Calculated properties

Formula & Symmetry & System & Method & Remark & ω_max(Γ) [cm-1] & observed \\
\hline
ordered Ga₀.₄Al₀.₂In₀.₄Sb & R3m & - & PET-OMat-S (machine-learned potential) & without LO-TO splitting & 301 & - \\
rock-salt SrO & Fm-3m & -2.4% uniaxial strain along [111] & r2SCAN+D4 & without LO-TO splitting & 224 & unstrained SrO (Fm-3m): highest zone-centre phonon = 224.2 cm⁻¹ (TO mode) \\
BeCd2SSe2 & P3m1 & - & r²SCAN & without LO-TO splitting & 356 & - \\
LiCdTeI & R3m & - & LDA & without LO-TO splitting & 343 & - \\
La2Ru2GeSi & P4mm & at 8 GPa & GGA-PBEsol & without LO-TO splitting & 375 & - \\
intermetallic PtIr₂Cu₃ & P6̄m2 & - & r²SCAN & without LO-TO splitting & 237 & - \\
InGa₅P₃Sb₃ & P3m1 & under biaxial strain of -2% in the (112̄0) plane & r²SCAN & without LO-TO splitting & 370 & - \\
alpha-Pt₂Si & - & - & HSE12 & without LO-TO splitting & 335 & - \\
In₂Al₃GaAs₄P₂ & Cm & - & r²SCAN & without LO-TO splitting & 383 & - \\
Ti4MoCu3 & P4/mmm & - & r²SCAN & without LO-TO splitting & 276 & - \\
InAlAsBi & Pmmn & - & GGA-PBEsol & without LO-TO splitting & 258 & - \\
MnCo2Sn & Fm-3m & +3% uniaxial strain along [110] & GGA-PBEsol & without LO-TO splitting & 256 & - \\
ordered HgSi₀.₅Ge₀.₅P₀.₅As₁.₅ & P1 & - & GGA-PBEsol & without LO-TO splitting & 427 & - \\
AsNS₂F₆ & C2/m & at 0.5 gigapascals & rVV10 & without LO-TO splitting & 1471 & - \\
CaRhNiGe₂ (calcium rhodium nickel germanide) & I4̄m2 & same cell size and shape as CaRhNiSi₂ & r²SCAN & without LO-TO splitting & 298 & - \\
Ag2P2O7 & C2/m & +3.38% shear strain between [001] and [010] & GGA-PBEsol & without LO-TO splitting & 1087 & - \\
Na2BiInS4 & P2/m & on the lattice of Na2BiInSe4 & r²SCAN & without LO-TO splitting & 249 & - \\
MgZn₂Se₂Te & Cm & - & GGA-PBEsol & without LO-TO splitting & 288 & - \\
ordered InGa₀.₅Al₀.₅O₃ & P6̄m2 & under biaxial strain of +0.8% in the (0001) plane & r²SCAN & without LO-TO splitting & 748 & - \\
PdSnTe4 & C2/m & on the lattice of PdSnSe4 & rVV10 & without LO-TO splitting & 207 & - \\
Hf₃TaN₃ (hafnium tantalum nitride) & R3m & same cell size and shape as Hf₃ZrN₃ & GGA-PBEsol & without LO-TO splitting & 557 & - \\
PdCd2 & P-3m1 & - & vdW-DF3-opt2 & without LO-TO splitting & 172 & - \\
VTaCO & P6̄m2 & - & GGA-PBEsol & without LO-TO splitting & 692 & - \\
BAl₃N₂As₂ & P3m1 & - & r²SCAN & without LO-TO splitting & 793 & - \\